Simulation summary

Q: What does PET-OMAD-S (machine-learned potential) give for SrAl4 [I4/mmm]?
A: The volume per atom is 21.7 Å³/atom.

In the lab, PdSi (Pnma) shows a volume of 14.51 Å³/atom (diffraction).
Q: What does DFT-PBE give for MnP-type palladium monosilicide?
A: The volume per atom is 15.1 Å³/atom.

Q: What does DFT-PBE give for Mo6AlIr [Pm-3] (1 + 1 superlattice)?
A: The volume per atom is 15.4 Å³/atom.

Task: estimate the DFT-PBEsol result for tetragonal AsCCsSc2 [P4mm, no. 99].
Answer: volume per atom 28.8 Å³/atom

In experiments on KNbO3 (P4mm), the volume is 12.98 Å³/atom (diffraction).
Task: estimate the MACE-MPA-0 (machine-learned potential) result for KNbO3 [Pm-3m].
Answer: volume per atom 13.4 Å³/atom

Q: What does PET-OMat-S (machine-learned potential) give for trigonal Au2GeSnY2 [P3m1, no. 156] (2 + 2 superlattice)?
A: The volume per atom is 22.6 Å³/atom.

Q: What does DFT (r2SCAN) give for monoclinic Mg3SSe5Zn3 [Cm, no. 8] (1 + 1 superlattice)?
A: The volume per atom is 23.9 Å³/atom.

Task: estimate the DFT-PBE result for hexagonal Cu3Ga [P63/mmc, no. 194].
Answer: volume per atom 12.8 Å³/atom

Q: What does DFT (r2SCAN) give for tetragonal HfO4V [P-421m, no. 113] (2 + 2 superlattice)?
A: The volume per atom is 11.1 Å³/atom.

Task: estimate the PET-MAD-S 1.6 (machine-learned potential) result for tetragonal AgGaSSe [P-4, no. 81] (2 + 2 superlattice).
Answer: volume per atom 23.1 Å³/atom

In the lab, Ga2O3 (C2/m) shows a volume of 10.44 Å³/atom (273 K, diffraction).
Q: What does DFT-PBEsol give for orthorhombic gallium(III) oxide (Ga2O3) [Cmc21, no. 36]?
A: The volume per atom is 14.4 Å³/atom.

Q: What does PBE+D3(BJ) give for HfTiSe2TeS [P3m1] (2 + 2 superlattice)?
A: The volume per atom is 22.8 Å³/atom.

Task: estimate the PET-OMat-S (machine-learned potential) result for trigonal CdHgSe4Zn2 [P3m1, no. 156] (2 + 2 superlattice).
Answer: volume per atom 26.9 Å³/atom

Q: What does DFT-PBEsol give for Y2TaNbO8 [P-1] (2 + 2 superlattice)?
A: The volume per atom is 12.1 Å³/atom.

Task: estimate the PET-OMAD-S (machine-learned potential) result for ZrMoGe2Si2 [Amm2].
Answer: volume per atom 15.4 Å³/atom

Measurements on WO3 (P4/nmm) find a volume of 13.83 Å³/atom (diffraction).
Task: estimate the DFT-PBEsol result for tetragonal tungsten(VI) oxide [P4/nmm, no. 129].
Answer: volume per atom 13.9 Å³/atom

When LiNbO3 (R3c) is measured, the volume is 10.62 Å³/atom (diffraction).
Q: What does PET-OMat-S (machine-learned potential) give for ferroelectric lithium niobate [R3c, no. 161]?
A: The volume per atom is 11.1 Å³/atom.

Q: What does DFT-PBEsol give for rhombohedral AlInO6Sc2 [R3, no. 146]?
A: The volume per atom is 11.1 Å³/atom.

Q: What does PET-OMAD-S (machine-learned potential) give for HgZnSiSe2S2 [P-4] (2 + 2 superlattice)?
A: The volume per atom is 22.6 Å³/atom.

Q: What does PET-OMAD-S (machine-learned potential) give for InGaAsP [Pmm2] (1 + 1 superlattice)?
A: The volume per atom is 24.0 Å³/atom.

Q: What does PET-MAD-S 1.6 (machine-learned potential) give for hexagonal MoN2Zr [P-6m2, no. 187]?
A: The volume per atom is 10.8 Å³/atom.

Q: What does DFT-PBEsol give for chalcopyrite magnesium germanium phosphide?
A: The volume per atom is 22.0 Å³/atom.

Task: estimate the DFT (LDA) result for rock salt hafnium carbide.
Answer: volume per atom 12.0 Å³/atom

Q: What does DFT-PBE give for tetragonal Ag2InTe4Y [I-4, no. 82] (1 + 1 superlattice)?
A: The volume per atom is 37.1 Å³/atom.